Computed values

r2SCAN+rVV10 gives Mo2Ag2O7 (space group P-1, #2) ((100) in-plane biaxial strain of +1%) an average volume per atom of 13.3 Å3/atom. As measured, unstrained Mo2Ag2O7 (P-1) has a volume of 13.37 Å³/atom (diffraction).
CHGNet 0.3.0 (machine-learned potential) predicts that ordered Ag2Te0.5S2.5 (space group I4/m, #87) (P = 5 GPa) has an average volume per atom of 18.8 Å3/atom.
r2SCAN meta-GGA gives Ti2Te3 (space group R-3, #148) ((10-10) in-plane biaxial strain of -1.5%) an average volume per atom of 24.8 Å3/atom.
r2SCAN meta-GGA gives Nb3Si5C8 (space group P3m1, #156) an average volume per atom of 11.8 Å3/atom.
GGA-PBEsol predicts that CuPt (space group C2, #5) has an average volume per atom of 13.4 Å3/atom.
r2SCAN meta-GGA gives PtCoTi2Si2 (space group R3m, #160) an average volume per atom of 15.8 Å3/atom.
rVV10 predicts that W3TaS7Te (space group P3m1, #156) has an average volume per atom of 19.8 Å3/atom.
BEEF-vdW gives Rh2NbZr2 (space group Immm, #71) an average volume per atom of 19.2 Å3/atom.
HISS+SOC gives Nb (space group Im-3m) (-1.6% biaxial strain in the (110) plane) an average volume per atom of 17.7 Å3/atom. Experiment gives unstrained Nb (Im-3m) a volume of 18.07 Å³/atom (diffraction).
AM05 predicts that BaAs3 (space group C2/m, #12) has an average volume per atom of 27.6 Å3/atom.
SevenNet-l3i5 (machine-learned potential) gives Pt4Rh3 (space group Immm, #71) (P = 2 GPa) an average volume per atom of 15.0 Å3/atom.
r2SCAN+rVV10 gives Mo2NbTe6 (space group P-6m2, #187) an average volume per atom of 27.2 Å3/atom.
GGA-PBEsol gives CdSbSe2Cl (space group C2/m) an average volume per atom of 25.7 Å3/atom.
r2SCAN meta-GGA predicts that ordered BaHf0.5Zr0.5F6 (space group C222, #21) has an average volume per atom of 14.8 Å3/atom.
SevenNet-l3i5 (machine-learned potential) gives TaSrO3 (space group I4/mcm, #140) (uniaxial strain ∥ [110]: +1.5%) an average volume per atom of 13.5 Å3/atom.
GGA-PBEsol predicts that Al6Ru2Mo (space group Fmmm, #69) ((001) in-plane biaxial strain of +0.5%) has an average volume per atom of 14.3 Å3/atom.
HSE06 hybrid DFT predicts that alpha-Ta has an average volume per atom of 18.1 Å3/atom. Experiment gives it a volume of 18.01 Å³/atom (diffraction).
r2SCAN meta-GGA predicts that Ni2Co5Si2Ge2 (space group P3m1, #156) has an average volume per atom of 11.7 Å3/atom.
HSEsol gives CdMg5Se6 (space group P3m1) an average volume per atom of 26.1 Å3/atom.
MACE-MPA-0 (machine-learned potential) gives RuMnNb4 (space group Pmma, #51) an average volume per atom of 16.2 Å3/atom.
GGA-PBEsol predicts that CdRh6Ir (space group P4/mmm, #123) has an average volume per atom of 14.1 Å3/atom.
GGA-PBEsol gives LaPd (space group Pnma) an average volume per atom of 24.5 Å3/atom.
PET-OMAD-S+D3(BJ) (machine-learned potential) predicts that SrCl2 (space group P63/mmc) has an average volume per atom of 22.9 Å3/atom. Experiment gives SrCl2 (Fm-3m) a volume of 28.30 Å³/atom (diffraction).
GGA-PBEsol gives Ag3Au2 (space group R-3m, #166) an average volume per atom of 16.7 Å3/atom.